First-principles data

r²SCAN+D3(BJ)-ATM run on RhAg3Zn4 in P4/mmm, (110) surface, 8.6 Å film finished: work function = 4.6 eV
DFT-PBEsol run on As2CuY in C2/m, As-site Sb (4-fold site), 1 out of 16 (remark: doubtful: the cells may differ in a second way, such as a distortion that only some of them made, so their differences needn't come from the stated change) finished: density of states within about 0.4 eV of the Fermi level = 0.217 states/eV per atom
MS1 run on C2CuZr4 in Cmcm, neutral Cu-on-Zr antisite (next to 3 C), supercell of 28 atoms finished: density of states within about 0.4 eV of the Fermi level = 0.619 states/eV per atom
DFT-PBEsol run on GeIrSr2 in Amm2, (110) facet, film thickness 9.5 Å finished: surface energy = 0.8 J/m²
PBEsol+SOC run on CaIrO3-type magnesium metagermanate, Ge-site Zn, 1 out of 6 finished: calculated widest gap near the Fermi level = 2.460 eV, calculated gap between filled and empty levels = 0.000 eV [measured: undoped MgGeO3 (Pbca): optical gap = 5.68 eV (polycrystal, 295 K, diffuse reflectance)]
PET-OMat-S (machine-learned potential) run on NiPd5 in P4/mmm finished: bulk modulus = 164 GPa
DFT-r2SCAN run on CdCu2S4Si in I-42m, (100) facet, film thickness 13.5 Å finished: ionization potential = 6.0 eV
DFT-PBEsol run on Cu2Sb-type MnAlGe in P4/nmm, V substituting for Mn, 1 in 8 finished: substitution energy = 0.1 eV
DFT-HSE06 run on CoNi3Pt in I4mm, (110) facet, film thickness 7.3 Å (remark: doubtful) finished: work function = 4.6 eV
DFT (LDA) run on GeMnPt in P-6m2, (11-20) facet, film thickness 10.6 Å finished: net moment = 1.2 μB per atom
GAM run on Ag5Au in P-62m (remark: doubtful: it includes the strain energy of another functional's geometry) finished: energy of formation = 0.0 eV per atom
r²SCAN+D3(BJ)-ATM run on La2O2Pd in I4/mmm, (100) facet, film thickness 7.9 Å finished: ionization potential = 2.8 eV
DFT-PBEsol run on GeNb, (001)-oriented film, ≈10 Å thick, Nb → Mn substitution at the outermost Nb sites finished: work function = 4.4 eV
DFT-PBEsol run on Au2HfZr in P4mm finished: elastic constant C33 = 222.3 GPa, elastic constant C44 = 88.23 GPa, Poisson's ratio (Hill average) = 0.305, longitudinal speed of sound in a polycrystal = 4.084 km/s, transverse speed of sound in a polycrystal = 2.163 km/s, elastic Debye temperature = 269.3 K
DFT-r2SCAN run on AuGaS2 in R-3m, As substituting for S, 1 in 14 finished: substitution energy = 2.1 eV
DFT-HSE06 run on Ag3AuCd2O8 in P-1 finished: volume = 13 Å³ per atom
DFT-HSE06 run on trigonal Cl6InNa3 in P-31c finished: lattice constant a = 6.955 Å, lattice constant c = 12.53 Å
MACE-MPA-0 (machine-learned potential) run on BiPd4Pt in C2/m, Bi-site Sn, 1 out of 6 finished: substitution energy = -0.9 eV
DFT-r2SCAN run on BaGeZn in P6_3/mmc, (11-20) facet, film thickness 4.4 Å finished: electron affinity = 2.2 eV
rVV10 run on Hf2Se7Ta2Te in Pm, neutral native Ta interstitial, supercell size: 24 atoms, reference: pure elements finished: defect formation energy = 0.4 eV
DFT-r2SCAN run on cobalt distannide (CoSn2) in I4/mcm, Sn-site Nb, with 6.25% niobium finished: lattice constant a = 6.276 Å, lattice constant c = 5.429 Å, mean distance from the doped site to its 15 nearest neighbours = 3.095 Å, change in volume per atom = -1.090 %
DFT-HSE06 run on AlCoRh2 in P3m1 finished: density of states within about 0.2 eV of the Fermi level = 0.371 states/eV per atom, spin polarisation near the Fermi level = 24.89 %, largest spin moment on one atom = 1.777 μB
DFT-PBEsol run on PSYZn, S-site As in a sheet, 1 out of 8 (remark: doubtful) finished: work function = 6.2 eV
MACE-MPA-0 (machine-learned potential) run on In2LaPd4 in I4/mmm finished: elastic constant C44 = 28.89 GPa, Poisson's ratio (Hill average) = 0.345, longitudinal speed of sound in a polycrystal = 3.860 km/s, transverse speed of sound in a polycrystal = 1.876 km/s, elastic Debye temperature = 231.5 K
DFT-PBEsol run on B2C3Tb2 in Cmmm finished: density of states within about 0.2 eV of the Fermi level = 1.842 states/eV per atom, spin polarisation near the Fermi level = -92.52 %, largest spin moment on one atom = 5.906 μB
r²SCAN+rVV10 run on GeNbTi in P4/nmm, Ti-site Mn, 1 out of 8 finished: density of states within about 0.4 eV of the Fermi level = 0.631 states/eV per atom
DFT-HSE06 run on AuSnSb in P3m1, neutral Sn-on-Au antisite, 27-atom cell finished: density of states within about 0.4 eV of the Fermi level = 0.448 states/eV per atom
DFT-PBEsol run on Cl6K3Y in R-3, Cl-site S, 1 out of 24 finished: net spin moment of the cell = 1 μB, largest spin moment on one atom = 0.690 μB
DFT-r2SCAN run on FeIr4Ru4 in I4/mmm (remark: doubtful) finished: bulk modulus = 318 GPa
DFT-HSE06 run on CaH2O2 in P-3m1, neutral O vacancy, supercell size: 45 atoms, reference: pure elements (remark: doubtful: it includes the strain energy of another functional's geometry) finished: defect formation energy = 4.1 eV
DFT-r2SCAN run on FeIrTi2 in P4/mmm, neutral Fe vacancy, supercell size: 32 atoms, reference: pure elements finished: defect formation energy = 1.4 eV
optB88-vdW run on B2MgRu2 in P4/mbm, Ru-site Pt, 1 out of 12 finished: density of states within about 0.4 eV of the Fermi level = 0.370 states/eV per atom